1. Fe-Co-Pt compound Fe$_5$Co$_3$Pt$_2$ [P4/mmm], biaxially strained by -2% in the (001) plane: LDA computed energy band gap 0.00 eV
2. stannite-type copper cadmium tin selenide, biaxially strained by -1.6% in the (001) plane: r2SCAN elastic strain energy 2.529 meV atom⁻¹, average in-plane stress (σ$_{xx}$ + σ$_{yy}$)/2 (tensile > 0) -1.052 GPa
3. Mn5FeSn2 [Amm2], +2.4% biaxial strain in the (010) plane: PBE maximum distance from Fe to its first-shell neighbors 3.078 Å, out-of-plane strain normal to (010) -1.560 %
4. indium monosulfide (InS) [Pm$\bar{3}$m]: PET-MAD-S 1.6 (machine-learned potential) energy difference ΔE with respect to the I4/mcm phase 354.8 meV atom⁻¹
5. SnSi$_2$O$_6$ [C2]: PBE computed lowest direct bandgap 3.413 eV
6. Ag$_2$Co$_3$TaO$_8$ (silver cobalt tantalum oxide) [C2/m]: PBE+U mean atomic volume 12.3 Å³ per atom
7. MnCoSb2As2 [Pm], +5.4% shear strain between [010] and [001]: PBE net magnetization 0.34 μB per atom
8. SbGaSe$_2$Te [C2/m], biaxially strained by +1% in the (100) plane: r²SCAN+D3(BJ) lattice parameter a 19.11 Å, length of lattice vector b 3.962 Å, unit-cell parameter c 7.002 Å, volumetric mass density 6.008 g/cc, mean nearest-neighbour distance 2.699 Å, shortest Se–neighbor distance in the first coordination shell 2.564 Å
9. InGaP$_2$ (indium gallium phosphide) [P3m1], uniaxial strain ∥ [11$\bar{2}$0]: +3%: GW (G₀W₀@PBE) computed energy band gap 1.10 eV; vs measured: unstrained Ga0.5In0.5P (alloy, F-43m): band gap 1.92 eV (298 K, totally disordered alloy, near 1:1 Ga:In)
10. CoCu [P63/mmc]: rSCAN (remark: doubtful: it includes the strain energy of another functional's geometry) formation energy from the elements 0.11 eV/atom
11. delta-SnAu, uniaxial strain ∥ [11$\bar{2}$0]: -2%: LAK computed energy band gap 0.00 eV; vs measured: unstrained SnAu (B8_1, P63/mmc): band gap 0 eV (a metal, no gap)
12. SnGe$_3$Si$_8$ [P3m1], biaxially strained by +2.4% in the (0001) plane: PBEsol mean atomic volume 22.6 Å³ per atom
13. lutetium fluoride (LuF$_3$) [Pm$\bar{3}$m]: PBE volumetric mass density 5.020 g/cc, mean nearest-neighbour distance 2.125 Å, lattice parameter a 4.249 Å, mean distance between the lutetium site and the 6 closest atoms 2.125 Å; vs measured: LuF3 (Pnma): density 8.3 g/cm³
14. HfVN$_2$ (hafnium vanadium nitride) [P$\bar{6}$m2], biaxially strained by +2.4% in the (0001) plane: PBE minimum optical phonon frequency ω$_{min}$ at the Γ point (imaginary modes negative) 126.8 cm⁻¹
15. Hf$_4$Fe$_2$B (hafnium iron boride) [Fd$\bar{3}$m]: PBE net magnetization 0.24 μB per atom
16. HfWO$_5$ (hafnium tungsten oxide) [Pc]: PET-MAD-S 1.6 (machine-learned potential) minimum optical phonon frequency ω$_{min}$ at the Γ point (imaginary modes negative) 29.64 cm⁻¹
17. scandium(III) telluride (Sc$_2$Te$_3$), atomically thin sheet, uniaxial strain ε$_{xx}$ = +2%, x ∥ shortest lattice vector: r2SCAN reciprocal of the direction-averaged inverse hole effective mass 0.201 m0, elastic strain energy 2.071 meV atom⁻¹, 2D uniaxial stress σ (positive in tension) 1.336 N/m
18. gallium telluride (GaTe), atomically thin sheet, +1% equibiaxial in-plane strain: PET-MAD-S 1.6 (machine-learned potential) (remark: without LO-TO splitting) top zone-centre optical mode 286 cm⁻¹
19. germanium antimonide (GeSb) [P6$_3$/mmc]: PW91 computed energy band gap 0.00 eV
20. Pb$_8$S$_3$Se$_5$ [Pm], +1.6% biaxial strain in (001), no Poisson relaxation: optB88-vdW reciprocal of the direction-averaged inverse hole effective mass 0.163 m0
21. B3 titanium carbide: CHGNet 0.3.0 (machine-learned potential) mean atomic volume 13.0 Å³ per atom; vs measured: TiC (Fm-3m): volume 10.13 Å³/atom (diffraction)
22. Al$_2$PAs [P$\bar{4}$m2], +1.8% [100]/[001] shear strain: PBE computed energy band gap 1.21 eV
23. LaYSc$_2$O$_6$ (lanthanum yttrium scandium oxide) [P4/mmm]: r2SCAN minimum optical phonon frequency ω$_{min}$ at the Γ point (imaginary modes negative) -206.0 cm⁻¹
24. Pb$_2$FeH$_6$ (lead iron hydride) [Fm$\bar{3}$m]: HSE06 computed energy band gap 1.98 eV
25. Pb$_3$HfNb$_2$O$_9$ (lead hafnium niobium oxide) [Cmmm], biaxially strained by -1% in the (001) plane: WC mean atomic volume 13.4 Å³ per atom
26. SnHgSTe [R3m]: PBE computed energy band gap 0.00 eV
27. beta-germanium nitride: PET-MAD-S 1.6 (machine-learned potential) minimum optical phonon frequency ω$_{min}$ at the Γ point (imaginary modes negative) 105.7 cm⁻¹
28. Ca$_5$ZnO$_6$ (calcium zinc oxide) [P$\bar{6}$m2], +3% biaxial strain in (0001), no Poisson relaxation: r2SCAN reciprocal of the direction-averaged inverse hole effective mass 3.455 m0, elastic strain energy 16.56 meV atom⁻¹, average in-plane stress (σ$_{xx}$ + σ$_{yy}$)/2 (tensile > 0) 5.450 GPa
29. rutile vanadium dioxide, ε = +3% along [100], all other strain components zero: PBE net magnetization 0.33 μB per atom
30. ZrHfBaCaO$_6$ [Pm], uniaxial strain ∥ [100]: +2%: SevenNet-0+D3(BJ) (machine-learned potential) elastic strain energy 2.805 meV atom⁻¹, uniaxial stress (tension positive) 3.101 GPa
31. CoC$_2$N$_2$S$_2$, atomically thin sheet, +3% equibiaxial in-plane strain: rSCAN net magnetization 0.14 μB per atom
32. In$_3$GaN$_4$ (indium gallium nitride) [P$\bar{4}$3m]: revPBE (remark: doubtful: the gap is so narrow that the bands may be crossed or inverted) computed lowest direct bandgap 0.050 eV